YCuSnS3 [Ama2], Cd substituting for Cu, 1 in 6 by HSE06 -> computed width of the largest electronic gap close to EF 2.093 eV, computed highest occupied to lowest unoccupied eigenvalue gap 0.000 eV
Ag2Mo2O7 [P-1], W substituting for Mo (4-fold site), 1 in 8 by r²SCANh (remark: doubtful: the cell isn't fully relaxed) -> computed width of the largest electronic gap close to EF 2.762 eV, computed highest occupied to lowest unoccupied eigenvalue gap 2.762 eV; vs experimental value: undoped Ag2Mo2O7 (P-1): band gap 2.63 eV (diffuse reflectance)
Na6WP4 [P63mc] by HSE06 -> computed width of the largest electronic gap close to EF 1.889 eV, computed highest occupied to lowest unoccupied eigenvalue gap 1.889 eV
MgZrNb₂O₈ [P2, no. 3], neutral vacant O site (site 3 of 4), 48-site supercell by r²SCAN+D3(BJ) -> computed width of the largest electronic gap close to EF 3.054 eV, computed highest occupied to lowest unoccupied eigenvalue gap 0.406 eV
chalcopyrite cadmium tin phosphide, Hg dopant on a Cd site, 1/8 substitution by r²SCAN50 -> computed width of the largest electronic gap close to EF 3.378 eV, computed highest occupied to lowest unoccupied eigenvalue gap 3.378 eV; vs experimental value: undoped CdSnP2 (I-42d): band gap 1.17 eV
Fr₅AgSb₂ [R3̄m, no. 166], As dopant on a Sb site, 1/8 substitution by Hartree-Fock -> computed width of the largest electronic gap close to EF 5.511 eV, computed highest occupied to lowest unoccupied eigenvalue gap 5.511 eV
Rb₄KH₅ [R3̄m, no. 166], neutral vacant H site (site 2 of 3), 40-site supercell by r²SCAN+D4 -> computed width of the largest electronic gap close to EF 2.269 eV, computed highest occupied to lowest unoccupied eigenvalue gap 0.819 eV
Sr₆TiO₈ [Fm3̄m, no. 225] by HSE06 -> computed width of the largest electronic gap close to EF 4.865 eV, computed highest occupied to lowest unoccupied eigenvalue gap 4.865 eV